Calculated properties

## magnesium tin nitride (MgSnN2) (I-42d, #122)
GGA-PBE results
elastic modulus C13: 102.2 GPa
elastic modulus C33: 166.4 GPa
elastic modulus C44: 94.36 GPa
ν (Hill average): 0.287
vL (polycrystal): 6.356 km s⁻¹
polycrystalline transverse sound velocity: 3.471 km s⁻¹

## Zn3InAlO6 (R3m), at 7.5 GPa
GGA-PBEsol results
a: 3.240 angstrom
c: 41.20 angstrom
mass per unit volume: 5.772 g/cc
mean nearest-neighbour (NN) spacing: 1.945 angstrom
minimum first-shell distance around O: 1.895 angstrom
longest O–X distance (X = first-shell neighbor): 2.124 angstrom

## AlGaP2 (P3m1, #156)
GGA-PBEsol results
θD from elastic constants: 466.2 K

## AlGaNSb (Pmm2, #25)
GGA-PBEsol results
V/N: 18.2 Å3/atom

## RbCsFCl (P4mm, #99), uniaxial strain ∥ [110]: +1.5%, transverse dimensions constant
GGA-PBE results
⟨ε∞⟩: 2.164
directionally averaged long-wavelength refractive index: 1.471

## CrNbTiN3 (P-3m1, #164), P-3m1-ordered, unlike-pair fraction 33%
r²SCAN results
density of states within about 0.4 eV of the Fermi energy: 0.401 states/eV per atom
near-EF spin polarization: -4.82 %
maximum local spin moment: 2.498 μB

## layered hexagonal aluminum nitride (P63/mmc, #194)
PBE+D3(BJ)-ATM results
theoretical direct band gap: 3.425 eV
experiment: AlN (F-43m): smallest direct gap = 5.93 eV (film, spectroscopic ellipsometry)

## tetragonal platinum(II) sulfide, under biaxial strain of -3% in the (100) plane
GGA-PBEsol results
remark: without LO-TO splitting
maximum zone-center phonon frequency (no LO-TO splitting): 513 1/cm